First-principles data

- 3R-gallium(II) selenide, (0001) biaxial strain, ε = -1.5%: PBE+D3(BJ) E_strained − E_unstrained 4.185 meV/atom, avg. in-plane stress (+ = tension) -1.760 GPa
- MoTe4W (P-6m2): optB88-vdW heat of formation -0.12 eV atom⁻¹
- alpha-germanium monoselenide (Pnma), uniaxial strain ε = -1.5% along [001]: r2SCAN+rVV10 electron band mass 0.25 m₀
- Ag2Cu3NiSn2 (Amm2), biaxially strained by +2% in the (001) plane, cell otherwise fixed: PBEsol average nearest-neighbor distance ⟨d_NN⟩ 2.687 Å, shortest Ni nearest-neighbour distance 2.687 Å, maximum first-shell Ni–neighbour separation r_max 2.977 Å
- A15 vanadium-gallium: PBEsol (remark: doubtful) net spin moment 0.15 μ_B/atom
- BiO8V2Y (I-4): PBE theoretical lowest direct bandgap 2.472 eV; vs experiment: Bi0.5Y0.5VO4 (alloy, I41/amd): band gap 2.7 eV (diffuse reflectance onset)
- Al2FeLa3O9 (P4/mmm): PBEsol atomic volume 10.8 Å^3/atom
- C6NbTa5 (C2/m): r2SCAN theoretical energy gap 0.00 eV